## IrNi5 [#65], (010) in-plane biaxial strain of -1.5%
DFT-r2SCAN results
distance from Ni to its farthest first-shell neighbor: 2.554 Å
ε_⊥ (normal to the (010) plane): 1.754 %

## beta-HgS [#216]
AM05 results
V/N: 26 Å³ per atom
experiment: volume 25.05 Å³/atom (diffraction)

## CdZn2Se3 [P3m1], at 4.5 GPa
HISS results
calculated minimum direct energy gap: 2.467 eV

## ScPS2Se2 [#5]
DFT-PBEsol results
m_e*: 0.83 m₀